DFT results

Crystal; Space group; Case; experimental value; Method; Theoretical band-gap energy [eV]
rutile ZnF₂; -; +2.4% equibiaxial strain in (001); unstrained ZnF2 (P42/mnm): band gap 7.0 eV; DFT-LDA; 3.17
post-perovskite IrCaO₃; -; -0.8% equibiaxial strain in (001); unstrained IrCaO3 (post-perovskite, Cmcm): band gap 0.34 eV (resistivity); GGA-PBE; 0.00
HfO2; Pa-3; -; HfO2 (monoclinic, P21/c): band gap 5.7 eV; GW (G0W0@PBE); 5.29
hexagonal GeO₂; No. 194; -; GeO2 (amorphous): optical gap 5.63 eV; HSE; 4.49
hexagonal AlBN₂; No. 187; external pressure of 2 GPa; -; HSE06@PBE; 3.66
rhombohedral FeScO₃; No. 148; -; -; GGA-PBEsol; 1.14
rhombohedral Pb₇S₆Se; No. 160; -; -; GGA-PBE; 0.98
monoclinic TiZrN₂O; No. 8; -; -; HSE; 2.35
rhombohedral Zr₃Te₂S; No. 155; +1.6% equibiaxial strain in (0001); -; BLYP; 0.00
rhombohedral Sc₃Y₂N₅; No. 166; -2.25% equibiaxial strain in (101̄0); -; GGA-PBEsol; 0.00
rhombohedral HgPbS₂; No. 166; external pressure of 8 GPa; -; DFT-LDA; 0.00
CdS; P63/mmc; +1% biaxial strain in the (11-20) plane; unstrained CdS (hexagonal, P63mc): band gap 2.53 eV; GGA-PBE; 0.45
tetragonal AlIn₂P₂Sb; No. 119; -; -; GGA-PBE; 0.25
tetragonal MgO; No. 123; -; MgO (rocksalt, Fm-3m): band gap 7.67 eV (direct); DFT-LDA; 1.85
cubic BiHfBaNaO₆; No. 216; -; -; PBE0@PBE; 3.85
marcasite-type NiSb₂; -; -0.5% equibiaxial strain in (010); -; DFT-LDA; 0.00
orthorhombic Cu₅AgSb₂; No. 38; -2% equibiaxial strain in (001); -; GGA-PBE; 0.00
monoclinic TlNaSb₂Te₄; No. 12; -; -; PBE+D3; 0.45
half-Heusler ZnLiAs; -; -; band gap 1.51 eV; GGA-PBE; 0.53
trigonal Zn₄S₃Se; No. 156; +1% uniaxial deformation along [0001]; -; HSE06@PBE; 2.85
orthorhombic TiZrSrBaO₆; No. 25; +3% equibiaxial strain in (001); -; HSEsol; 3.70
cubic ZnAu₂; No. 227; using the Au₂Pb cell parameters; -; r²SCAN; 0.00
cubic Fe₄N; No. 221; without spin polarization; -; WC; 0.00
CaNiGeH; P4/nmm; -; -; AM05; 0.00
B2 AlCo; Pm-3m; -; band gap 0 eV (metallic, no gap); WC; 0.00
tetragonal GeSb₂Te₄; No. 119; external pressure of 3 GPa; -; r²SCAN+rVV10; 0.00
tetragonal SnMn₃N; No. 115; -; -; HSE; 0.00
Mo4SSe7; Pm; -; -; GGA-PBE; 0.72
hexagonal In₂PBr; No. 187; using the In₂PCl cell parameters; -; HSE; 0.91
tetragonal K₂Si₂O₅; No. 88; -; -; HSEsol; 6.10
ReB2-type RuB₂; No. 194; -; RuB2 (orthorhombic layered, puckered boron honeycomb, Pmmn): band gap 0 eV (metallic, no gap); GGA-PBE; 0.00
hexagonal SnIn; No. 194; +1% equibiaxial strain in (112̄0); unstrained SnIn (phase not stated): band gap 0 eV (a metal, no gap); PBE+D3(BJ); 0.00